First-principles data

Compound	Space group	System	experiment	Method	Remark	Result
MoB	I41/amd	-1% uniaxial strain along [110]	-	DFT (PBEsol)	-	DOS within ~0.2 eV of EF 0.329 states/eV per atom; strain energy per atom 1.882 meV per atom; stress along the uniaxial loading direction (positive for tension) -5.955 GPa
PdNi3Ge2Si2	Pm	(100) in-plane biaxial strain of +0.8%	-	DFT (PBEsol)	-	volume per atom 13.3 Å3/atom
AuInO2	P6_3/mmc	-	-	DFT (PBEsol)	-	volume per atom 14.7 Å3/atom
rock-salt AgBr	Fm-3m	-	volume 24.07 Å³/atom (diffraction)	CHGNet 0.3.0 (machine-learned potential)	-	volume per atom 25.3 Å3/atom
Mn2GaAlIn2	P4mm	-	-	SCAN	not the ground state	DOS within ~0.2 eV of EF 0.427 states/eV per atom; DOS spin polarization near EF -25.89 %; highest spin moment of any atom 3.562 μB
Fe2GeS2Se	Pc	-2.4% strain along the [001] axis, no transverse cell relaxation	-	GLLB-SC	-	theoretical band gap 0.57 eV
Dy2Ni3Si5	Ibam	-	-	DFT (PBE)	-	volume per atom 15.0 Å3/atom
BaSrCrBiSe6	F-43m	-	-	LDA+U	-	theoretical band gap 0.00 eV
Pt5PdGe2Si	Amm2	at 3 GPa	-	DFT-LDA	-	theoretical band gap 0.00 eV
WSiC2	P3m1	+2.4% biaxial strain in the (10-10) plane	-	PET-MAD-S 1.6 (machine-learned potential)	-	strain energy per atom 19.30 meV per atom; mean in-plane stress (negative in compression) 11.09 GPa
CaNiSi2O6	C2/c	+2% uniaxial strain along [001], other dimensions held	-	MACE-MPA-0 (machine-learned potential)	-	strain energy per atom 3.029 meV per atom; stress along the uniaxial loading direction (positive for tension) 4.195 GPa
In2Si2O7	C2/m	+1% biaxial strain in the (001) plane	unstrained In2Si2O7 (C2/m): volume 11.89 Å³/atom (300 K, diffraction)	PET-MAD-S 1.6 (machine-learned potential)	-	volume per atom 12.1 Å3/atom